DFT results

When Pb2SeTe (R-3m) is calculated with LDA, the calculated bandgap energy is 0.39 eV. In the lab, PbSe0.5Te0.5 (alloy, Fm-3m) shows a band gap of 0.3 eV (300 K, optical gap). When TiGeO4 (P-4m2) is calculated with HSE06, the calculated bandgap energy is 3.52 eV. When Pb3CdSn2Se6 (Cmmm) is calculated with SevenNet-0 (machine-learned potential), the lowest optical phonon frequency at Γ (imaginary shown as negative) is -64.25 cm-1. When TaSbO5 (I4mm) is calculated with PBEsol, the E_form is -1.91 eV/atom. We ran PBEsol on ZrS2 (Fm-3m) and found that its E_form is -1.36 eV/atom. Experimentally, ZrS2 (P-3m1) has a formation enthalpy of -135.3 kcal/mol (298 K). When Mo is calculated with LAK, the atomic volume is 16.3 A^3/atom. As measured, it has a volume of 15.57 Å³/atom (diffraction). When antiperovskite Sc3InB (Pm-3m) is calculated with CHGNet 0.3.0 (machine-learned potential), the atomic volume is 20.3 A^3/atom. Experimentally, it has a volume of 18.96 Å³/atom (diffraction). When a sheet of CdSnBr6 (on the lattice of ZnSnBr6) is calculated with LDA (VWN), the calculated minimum direct energy gap is 1.831 eV. When TiNbO4 (Cmmm) is calculated with RPBE, the near-Fermi-level density of states (DOS, window half-width ≈ 0.2 eV) is 0.604 states/eV per atom. When Sc2In2Al3N7 (Cm) is calculated with PBEsol, the E_form is -1.01 eV/atom. When argutite (GeO2) (relaxed from the rutile structure) is calculated with PBE, the lowest optical phonon frequency at Γ (imaginary shown as negative) is 151.1 cm-1. We ran r2SCAN on Fe7O8 (R-3m) (-1.5% [0001] uniaxial strain) and found that its near-Fermi-level density of states (DOS, window half-width ≈ 0.4 eV) is 0.605 states/eV per atom, its spin polarisation near the Fermi level is -27.89 % and its maximum spin magnetic moment on a single atom is 3.874 μB. We ran PBE+D3(BJ) on Sr3Fe2O5Br2 (I4/mmm) ((001) biaxial strain, ε = +1.5%) (remark: not the ground state) and found that its atomic volume is 16.5 A^3/atom. When unstrained Sr3Fe2O5Br2 (I4/mmm) is measured, the volume is 16.56 Å³/atom (diffraction). We ran r2SCAN on Ti (Im-3m) and found that its net magnetization is 1.43 μB per atom. We ran rVV10 on hexagonal GeSb4Te7 (P-3m1) ((0001) biaxial strain, ε = -0.8%) and found that its perpendicular strain ε_⊥ along the (0001) normal is 0.887 %. When Ag5CuSn2 (Pmm2) (-1% [010] uniaxial strain) is calculated with PW91, the near-Fermi-level density of states (DOS, window half-width ≈ 0.2 eV) is 0.286 states/eV per atom. When Na2CdSnSe4 (C2/m) ((010) biaxial strain, ε = -1.5%) is calculated with PBEsol, the lattice parameter along the a axis is 13.84 Å, the b is 4.008 Å, the cell parameter along the c axis is 6.807 Å, the density is 5.296 g/cc, the ⟨d_NN⟩ is 2.759 Å and the d_min(Se–first shell) is 2.651 Å. We ran optB88-vdW on NiCu2Al (P2/m) ((010) biaxial strain, ε = +1.2%) and found that its calculated bandgap energy is 0.00 eV. When NiAg (P4/mmm) is calculated with PBE, the compression modulus is 132 GPa. When PdNi3Si4 (Pm) is calculated with PBE (remark: doubtful: it includes the strain energy of another functional's geometry), the E_form is -0.45 eV/atom. When MoGa4 (Immm) (lattice parameters set to CrGa4 values) is calculated with PBE, the near-Fermi-level density of states (DOS, window half-width ≈ 0.2 eV) is 0.549 states/eV per atom, the spin polarisation near the Fermi level is -1.20 % and the maximum spin magnetic moment on a single atom is 0.499 μB. When InSb3Te6 (R3m) is calculated with PET-OMat-S (machine-learned potential) (remark: doubtful: it includes the strain energy of another functional's geometry), the E_form is -0.15 eV/atom. When Cs2CdSe2O6 (R-3m) ((10-10) biaxial strain, ε = -0.75%) is calculated with LDA, the hole effective mass (harmonic mean over directions) is 1.711 m₀, the elastic strain energy is 0.701 meV/atom and the average of the two in-plane principal stresses (tension taken as positive) is -0.683 GPa. When HFeSe2 (Pnnm) ((001) biaxial strain, ε = +0.8%) is calculated with PBEsol, the maximum first-shell Se–neighbour separation r_max is 1.709 Å and the perpendicular strain ε_⊥ along the (001) normal is -0.529 %.